orthorhombic carbon dioxide [No. 60], under 2 GPa pressure
functional: r²SCAN+D3(BJ)
remark: without LO-TO splitting
highest zone-center phonon frequency: 2414 cm-1
expt.: CO2 (alpha-CO2 (cubic), Pa-3): highest zone-centre phonon = 2344 cm⁻¹ (film, 65 K, infrared transmission spectroscopy)

triclinic C₁₄H₃₀Cl₂N₄O₈ [No. 1], under 4 GPa pressure
functional: rVV10
remark: without LO-TO splitting
highest zone-center phonon frequency: 3388 cm-1

tetragonal YNb₂Ru₃ [No. 123]
functional: MACE-MPA-0 (machine-learned potential)
remark: without LO-TO splitting
highest zone-center phonon frequency: 203 cm-1

monoclinic SrScAgTe₃ [No. 11]
functional: MACE-MPA-0+D3(BJ) (machine-learned potential)
remark: doubtful: it relaxed to a cell whose proportions differ from the given one's by over 8%; without LO-TO splitting
highest zone-center phonon frequency: 216 cm-1

triclinic C₄H₈N₁₀O₈ [No. 2]
functional: PET-OMat-S+D3(BJ) (machine-learned potential)
remark: doubtful: it relaxed to a cell whose proportions differ from the given one's by over 8%; without LO-TO splitting
highest zone-center phonon frequency: 3288 cm-1

tetragonal Ti₄CoAg₃ [No. 123]
functional: PBEsol
remark: doubtful: it relaxed to a cell whose proportions differ from the given one's by over 8%; without LO-TO splitting
highest zone-center phonon frequency: 257 cm-1

tetragonal Co₂PtCu [No. 99]
functional: LDA
remark: without LO-TO splitting
highest zone-center phonon frequency: 288 cm-1

orthorhombic LaMnAl₄ [No. 51]
functional: PET-OMat-S (machine-learned potential)
remark: without LO-TO splitting
highest zone-center phonon frequency: 424 cm-1

trigonal Hf₃ScP₄ [No. 156]
functional: PET-OMAD-S (machine-learned potential)
remark: without LO-TO splitting
highest zone-center phonon frequency: 384 cm-1

LiNbPtZn [F-43m]
functional: N12
remark: without LO-TO splitting
highest zone-center phonon frequency: 416 cm-1

RuCu5 [P4/mmm]
functional: PET-OMAD-S (machine-learned potential)
remark: without LO-TO splitting
highest zone-center phonon frequency: 249 cm-1

trigonal BaBi₂O₆ [No. 162]
functional: PBEsol
remark: without LO-TO splitting
highest zone-center phonon frequency: 555 cm-1